formula & symmetry & functional & electron-phonon coupling constant λ & experimental value \\
\hline
N$_4$ReSr$_3$ & Fmm2 & linear response in PBEsol & 0.67 & - \\
LaRe2Si2 & Imma & linear response in r2SCAN & 0.26 & - \\
IrZn2 & P4/mmm & linear response in PBEsol & 0.22 & - \\
Ba$_5$Ga$_5$Pb & P-6m2 & linear response in PBEsol & 0.51 & - \\
H$_2$Na$_2$Pd & I4/mmm & linear response in PBEsol & 0.13 & - \\
ReTc$_3$ & P-6m2 & linear response in PBEsol & 0.67 & - \\
MoTcZn & I4mm & linear response in PBEsol & 1.02 & - \\
GaGeSr & P3m1 & linear response in PBEsol & 1.46 & GaGeSr (alloy, P6/mmm): electron–phonon coupling constant = 0.53 (by McMillan's formula, McMillan formula from Tc and Debye temperature) \\